Simulation summary

Compound & Symmetry & Case & Functional & Remark & Result & lab value \\
\hline
GaAlO3 & Cm & -0.75% biaxial strain in the (001) plane & PBEsol & - & unit-cell parameter a 11.98 Å; b 2.960 Å; c lattice constant 5.748 Å; density 4.856 g/cm³; mean NN distance 1.824 Å; shortest O–neighbor distance in the first coordination shell 1.778 Å & - \\
CdSn₂Te₃ & P-3m1, #164 & - & PBE & - & atomic volume 31.2 Å^3/atom & - \\
α-Cr₂O₃ & - & -0.5% (11-20) biaxial strain & PET-OMat-S (machine-learned potential) & - & atomic volume 10.2 Å^3/atom & unstrained Cr2O3 (R-3c): volume 9.62 Å³/atom (diffraction) \\
AsGa & - & - & r2SCAN & - & Voigt–Reuss–Hill shear modulus 46.14 GPa; modulus of elasticity (Hill average) 114.2 GPa; C11 116.1 GPa; C12 50.94 GPa; C44 58.24 GPa & shear modulus 46.6 GPa, Young's modulus 117 GPa, C11 119 GPa (cubic, 298 K), C12 53.8 GPa (cubic, single crystal), C44 59.4 GPa (at room temperature, on a single crystal) \\
AgLaOTe & P3m1, #156 & - & PBEsol & doubtful: it includes the strain energy of another functional's geometry & formation energy per atom -1.48 eV atom⁻¹ & - \\
Se₂W & - & two-dimensional (2D) nanosheet, in-plane ε_xx = ε_yy = -0.5% & r2SCAN & - & directionally averaged hole effective mass (harmonic mean) 0.425 m_e; E_strain 0.937 meV/atom; average in-plane stress σ_2D (+ tensile, − compressive) -0.799 N/m & - \\
ordered Ge₀.₂₅Si₀.₇₅ & Fmm2, #42 & -2% (100) biaxial strain & PBE & - & E_strain 9.155 meV/atom; avg. in-plane stress (+ = tension) -3.276 GPa & - \\
thortveitite-type In2Ge2O7 & C2/m & +1% uniaxial strain along [001], other dimensions held & PET-OMat-S (machine-learned potential) & - & lowest zone-centre optic mode frequency (negative when imaginary) 40.27 1/cm & - \\
HfO2 & P42/nmc & - & optB88-vdW & - & atomic volume 11.1 Å^3/atom & HfO2 (P21/c): volume 11.53 Å³/atom (diffraction) \\
CoLi₂NiO₄ & Imma, #74 & initial space group Imma (variant 1) & PBE & - & density of electronic states g(E) within roughly 0.4 eV on either side of the Fermi level 0.266 states/eV per atom; spin polarisation of the electronic states near the Fermi level 75.25 %; largest local magnetic moment (spin contribution) 0.854 μ_B & - \\
N₃Nb₂Zr & P2/m, #10 & - & PBEsol & - & density of electronic states g(E) within roughly 0.4 eV on either side of the Fermi level 0.411 states/eV per atom & - \\
WMoSeTe3 & P3m1 & - & GW (G0W0 from PBE) & - & computed energy band gap 1.00 eV & - \\
MoO3 & - & sheet, +1% biaxial strain in its plane & HSE06@PBE & - & computed min. direct gap 4.559 eV & - \\
As₄In₅N & R3m, #160 & - & LDA & - & density of electronic states g(E) within roughly 0.2 eV on either side of the Fermi level 0.097 states/eV per atom & - \\
B₂NP & P-6m2, #187 & - & r2SCAN+rVV10 & - & lowest zone-centre optic mode frequency (negative when imaginary) -179.6 1/cm & - \\
Ti₅Zr & P-6m2, #187 & under uniaxial strain of +3% in the [11-20] direction & PET-MAD-S 1.6 (machine-learned potential) & - & E_strain 3.522 meV/atom; uniaxial stress (tension positive) 2.420 GPa & - \\
white tin (Sn) & - & -1% (001) biaxial strain & PET-MAD-S 1.6 (machine-learned potential) & - & E_strain 1.791 meV/atom; avg. in-plane stress (+ = tension) -1.061 GPa & - \\
O₅TiW & Amm2, #38 & - & PBEsol & - & density of electronic states g(E) within roughly 0.2 eV on either side of the Fermi level 0.089 states/eV per atom & - \\
HfO₆Pb₂Ti & P4mm, #99 & +3% (001) biaxial strain & LDA & - & E_strain 19.76 meV/atom; avg. in-plane stress (+ = tension) 8.274 GPa & - \\
CuZn₄ & C2/m, #12 & under uniaxial strain of +3% in the [100] direction & PBE & - & longest Cu–neighbour distance in the first coordination sphere 2.726 Å; avg. transverse strain ε_T -0.603 % & - \\
Ge7Si5 & R3 & - & MS2 & doubtful: it includes the strain energy of another functional's geometry & formation energy per atom 0.04 eV atom⁻¹ & - \\
SnTe₄Ti & P2/m, #10 & - & r2SCAN+D3(BJ)-ATM & - & formation energy per atom -0.46 eV atom⁻¹ & - \\
NaLiO8Cl2 & Amm2 & +2.4% biaxial strain in the (100) plane, other dimensions held & PBEsol & - & computed energy band gap 5.39 eV & - \\
Ge₄Ir₂NiPd & Pm, #6 & - & PET-OMat-S (machine-learned potential) & without LO-TO splitting & maximum zone-center phonon frequency (no LO-TO splitting) 260 1/cm & - \\